{"compound": "Fe2CoPd", "space_group": "Cmmm, No. 65", "system": "+1.5% biaxial strain in the (001) plane", "method": "r²SCAN", "net spin moment [Bohr magnetons per atom]": 1.99}
{"compound": "TiCoPtAl", "space_group": "Pmma, No. 51", "method": "HSE06", "remark": "doubtful: it includes the strain energy of another functional's geometry", "ΔEf [eV/atom]": -0.57}
{"compound": "C14H8Se2", "space_group": "P2_1/c, No. 14", "system": "+2% biaxial strain in the (100) plane", "method": "HSE06+D3(BJ)", "calculated smallest valence-to-conduction band gap at the same k-point [eV]": 3.184, "directionally averaged hole effective mass (harmonic mean) [mₑ]": 2.933}
{"compound": "Ta5Rh", "space_group": "Cmmm", "system": "+3% uniaxial strain along [100]", "method": "r²SCAN+D3(BJ)-ATM", "strain energy [meV per atom]": 7.329, "uniaxial stress (tension positive) [GPa]": 4.895}
{"compound": "CO2", "space_group": "P42/mnm", "method": "sX-LDA", "calculated Eg [eV]": 7.90}
{"compound": "CdMg2SSe2", "space_group": "Imm2", "method": "PBEsol", "atomic volume [Å3/atom]": 25.6}
{"compound": "CrPt2Cd", "space_group": "P4/mmm", "system": "+2.4% uniaxial strain along [110]", "method": "r²SCAN", "DOS near EF (about ±0.4 eV) [states/eV per atom]": 0.681, "largest on-site spin moment [Bohr magnetons]": 3.043, "strain energy [meV per atom]": 4.451, "uniaxial stress (tension positive) [GPa]": 3.411}
{"compound": "CsSbF4", "space_group": "C2, No. 5", "method": "HSE06", "remark": "doubtful: it includes the strain energy of another functional's geometry", "ΔEf [eV/atom]": -2.62}
{"compound": "Nb2MoWS6Se2", "space_group": "P1", "system": "-1% biaxial strain in the (001) plane", "method": "r²SCAN+D3(BJ)", "atomic volume [Å3/atom]": 18.8}
{"compound": "LaIr2Ga2", "space_group": "I4/mmm", "method": "SCAN", "remark": "doubtful: it includes the strain energy of another functional's geometry", "ΔEf [eV/atom]": -0.84}
{"compound": "C16H15", "space_group": "P-1", "method": "SevenNet-l3i5+D3(BJ) (machine-learned potential)", "ΔEf [eV/atom]": -0.09}
{"compound": "SrNiSO6", "space_group": "P312, No. 149", "method": "MS1", "directionally averaged hole effective mass (harmonic mean) [mₑ]": 2.800}
{"compound": "SrFeN2", "space_group": "Cmce, No. 64", "method": "vdW-DF-cx", "DOS near EF (about ±0.4 eV) [states/eV per atom]": 0.626}
{"compound": "Ta3WTi2C6", "space_group": "P-3m1, No. 164", "system": "-0.5% uniaxial strain along [11-20]", "method": "HSE06", "DOS near EF (about ±0.4 eV) [states/eV per atom]": 0.256, "strain energy [meV per atom]": 0.457, "uniaxial stress (tension positive) [GPa]": -2.767}
{"compound": "Cs4Sn2Cl4IBr3", "space_group": "Amm2, No. 38", "method": "HSE06", "remark": "doubtful: it includes the strain energy of another functional's geometry", "ΔEf [eV/atom]": -1.58}
{"compound": "BaSrNiVO6", "space_group": "F-43m, No. 216", "method": "r²SCAN", "atomic volume [Å3/atom]": 11.7}
{"compound": "Mo4Cr3WMn4Mg4", "space_group": "P-43m, No. 215", "method": "PBEsol", "remark": "doubtful", "density [g/cm3]": 7.696, "mean NN distance [angstrom]": 2.613, "a [angstrom]": 6.078, "Mg-site bond length averaged over the 14 nearest neighbours [angstrom]": 2.807}
{"compound": "K8NaLi3Sb4", "space_group": "Imm2, No. 44", "method": "r²SCAN", "ΔEf [eV/atom]": -0.59}
{"compound": "VPO5", "space_group": "C2/c, No. 15", "method": "HSE06", "calculated Eg [eV]": 2.42}
{"compound": "MoPt2", "space_group": "Immm, No. 71", "system": "at 12 GPa", "method": "HSE06", "atomic volume [Å3/atom]": 14.4, "measured": "MoPt2 (Immm) at ambient pressure: volume 15.06 Å³/atom (diffraction)"}
{"compound": "Sr5PbS6", "space_group": "P-31m", "method": "GAM", "remark": "without LO-TO splitting", "maximum zone-center phonon frequency (no LO-TO splitting) [cm⁻¹]": 242}
{"compound": "Ca2PtAu", "space_group": "Amm2, No. 38", "system": "+2.4% uniaxial strain along [100]", "method": "CHGNet 0.3.0 (machine-learned potential)", "remark": "without LO-TO splitting", "maximum zone-center phonon frequency (no LO-TO splitting) [cm⁻¹]": 155}
{"compound": "CsCuO", "space_group": "I4/mmm", "method": "HSE06", "elastic stiffness constant C33 [GPa]": 44.26, "elastic stiffness constant C44 [GPa]": 5.18, "ν_VRH": 0.344, "longitudinal acoustic velocity (polycrystalline average) [km s⁻¹]": 2.799, "transverse elastic wave velocity in the polycrystal [km s⁻¹]": 1.364, "θD from elastic constants [K]": 156.0}
{"compound": "ICl3", "space_group": "P-1, No. 2", "system": "at 0.5 GPa", "method": "mTASK", "remark": "doubtful", "me* [mₑ]": 0.90}